compound	space group	system	theory	remark	result	experiment
GeSb₂S₄	I4̄m2, no. 119	-	DFT-r2SCAN	-	cell volume per atom 23.0 Å³ per atom	-
In₂O₂ClBr	Pmm2, no. 25	-	PBE+D3(BJ)	-	d_max from In to its first coordination shell 2.267 angstrom	-
Sc₂Ge₂Te₅	P3̄m1, no. 164	ε_biax = -2% in the (0001) plane	rVV10	-	CBM effective mass 0.64 m_0	-
SnPbI₆	R3, no. 146	-	PBE0@PBE	-	calculated minimum vertical band gap 1.906 eV	-
Ga₄N₃Sb	P3m1, no. 156	at 0.5 gigapascals	DFT (LDA)	-	cell volume per atom 14.7 Å³ per atom	-
Pb₂Sc₂S₅	-	freestanding sheet	DFT-r2SCAN	-	average distance from each atom to its closest neighbor 2.715 angstrom; thickness between the outermost atoms 12.99 angstrom; cell parameter a 3.916 angstrom; mean Pb-site bond distance (CN = 6) 2.935 angstrom	-
CuAuHf₂Si₄	P4̄m2, no. 115	-	PET-MAD-S 1.6 (machine-learned potential)	-	elastic constant C44 90.83 GPa	-
AgZr₃	Pm3̄m, no. 221	ε_biax = -1.5% in the (001) plane	DFT-r2SCAN	without LO-TO splitting	ω_max(Γ) 193 cm-1	-
rocksalt AlN	-	under biaxial strain of +1.6% in the (111) plane, other dimensions fixed	DFT-HSE06	-	calculated minimum vertical band gap 6.718 eV	AlN (F-43m): smallest direct gap 5.93 eV (film, spectroscopic ellipsometry)
AlB3N4	Pmm2	-	rev-vdW-DF2	-	CBM effective mass 1.06 m_0	-
AlInGa4P4As2	Cm	-2% biaxial strain in the (100) plane	PBE+D4	doubtful	CBM effective mass 0.28 m_0	-
AlIn₂P₂Sb	I4̄m2, no. 119	ε_biax = +0.75% in the (001) plane	DFT-PBE	without LO-TO splitting	ω_max(Γ) 358 cm-1	-
NiAs-type SnPt	-	-	DFT-PBEsol	-	cell parameter a 4.123 angstrom; cell length c 5.441 angstrom; density 13.01 g/cc; average distance from each atom to its closest neighbor 2.731 angstrom	a = 4.1, c = 5.432 Å (niggliite), density 13.18 g/cm³ (niggliite, nickeline group)
TiHfO₄	Pmn2₁, no. 31	at 6 gigapascals	vdW-DF-C09	-	directionally averaged hole effective mass (harmonic mean) 1.901 m_0	-
Nb₃Si	Pm3̄m, no. 221	-	PET-OMAD-S (machine-learned potential)	-	cell volume per atom 16.3 Å³ per atom	volume 18.79 Å³/atom (diffraction)
FeRuIn₂O₆	R3, no. 146	-	DFT-PBEsol	-	density 7.074 g/cc; average distance from each atom to its closest neighbor 2.017 angstrom; cell parameter a 5.347 angstrom; cell length c 13.72 angstrom; mean In-site bond distance (CN = 6) 2.205 angstrom	-
Al₂Zr₄CN	P312, no. 149	-	DFT-PBEsol	-	density 5.586 g/cc; average distance from each atom to its closest neighbor 2.441 angstrom; cell parameter a 5.644 angstrom; cell length c 14.38 angstrom	-
α-GaN	-	ε_biax = +1% in the (0001) plane	PBEsol+D3(BJ)	-	cell volume per atom 11.5 Å³ per atom	unstrained GaN (P63mc): volume 11.52 Å³/atom (diffraction)
TaMoS2Te2	P-6m2	+0.8% uniaxial strain along [0001]	rev-vdW-DF2	-	near-Fermi-level density of states (DOS, window half-width ≈ 0.2 eV) 0.716 states/eV per atom; strain energy 0.101 meV/atom; uniaxial tensile stress (negative in compression) 0.359 GPa	-
AlB₂N₃	Cm, no. 8	-	PW91	-	calculated bandgap energy 2.76 eV	-
GeSSe	-	freestanding sheet	PET-OMat-S (machine-learned potential)	without LO-TO splitting	ω_max(Γ) 353 cm-1	-
Pb₂SSeTe₂	C2/m, no. 12	-	DFT-PBEsol	doubtful: it includes the strain energy of another functional's geometry	E_form 0.01 eV per atom	-
NiCo₂Mo₂Si₄	P3m1, no. 156	-	MS2	-	calculated bandgap energy 0.00 eV	-
SnNi₂Co₂Ge	P3m1, no. 156	-	SevenNet-l3i5 (machine-learned potential)	without LO-TO splitting	ω_max(Γ) 248 cm-1	-